Computed values

Li4Ag5CuCd4In8Ga2S24 (space group P-4) | r²SCAN | formation energy: -0.79 eV/atom
ordered Cd₀.₂₅Zn₀.₇₅GaSbTe (space group Pm) | r²SCAN+rVV10 | binding energy of a hydrogen-like donor: 5.0 meV | orbital radius of a hydrogen-like donor: 108.9 Å | static permittivity that screens a point charge: 13.1
9R-SiC (space group R3m) | HSE06 | calculated least direct gap: 4.45 eV | density: 3.24 g/cm³ [experiment: SiC (6H, P63mc): density 3210 kg/m³ (300 K); SiC (cubic, F-43m): smallest direct gap 6.0 eV (300 K)]
CsLa8Au2Ge2As5Te2 (space group R-3m) | r²SCAN+rVV10 | magnetic moment: 0.00 μB/atom
Cs₆RhPd₂₃Te₁₂ (space group Cm) | r²SCAN | density: 7.61 g/cm³ | energy above competing phases: 35 meV/atom | states at Fermi level: 0.52 per eV per atom
Zn₁₂As₇Te₂ (space group C2/m) | r²SCAN | density: 5.61 g/cm³ | energy above competing phases: 68 meV/atom | cohesive energy: 2.23 eV/atom | states at Fermi level: 0.18 per eV per atom
tetragonal scheelite bismuth orthovanadate (space group I4₁/a) | r²SCAN | bulk modulus: 139 GPa [experiment: BiVO4 (C2/c): bulk modulus 150 GPa]
AcPd2 (space group Cmcm) | r²SCAN | bulk modulus: 86 GPa
Ag₂GaBO₄(210) surface (space group I4̄) | r²SCAN | surface energy: 0.95 J/m2
VIn₁₅P₁₆ (space group I4̄3m) | HSE06 | calculated band gap with spin-orbit coupling: 1.75 eV
zinc dichloride (space group I4̄2d) | HSE06 | magnetic moment: 0.00 μB/atom
ordered Na₀.₅Li₂.₅Co₄Al₅ (space group P4mm) | PBEsol | magnetic moment: 0.00 μB/atom
SC16 gallium(III) arsenide (space group Pa3̄), interstitial H atom | r²SCAN | binding energy of one added H atom: -0.92 eV | volume that one added H atom takes up: 1.3 Å³ | change of the cell's net moment with one H atom added: 0.00 μB
HfGeS (space group P4/nmm) | r²SCAN+rVV10 | volume: 17.2 Å³/atom [experiment: volume 17.25 Å³/atom (diffraction)]
KSr₂Ni₅Ge₅ (space group P4/nmm), non-spin-polarized | r²SCAN+rVV10 | density: 5.56 g/cm³ | cohesive energy: 4.26 eV/atom | states at Fermi level: 0.563 per eV per atom
LiLa₁₂Sn₂VO₂₄ (space group R3) | r²SCAN | formation energy: -3.22 eV/atom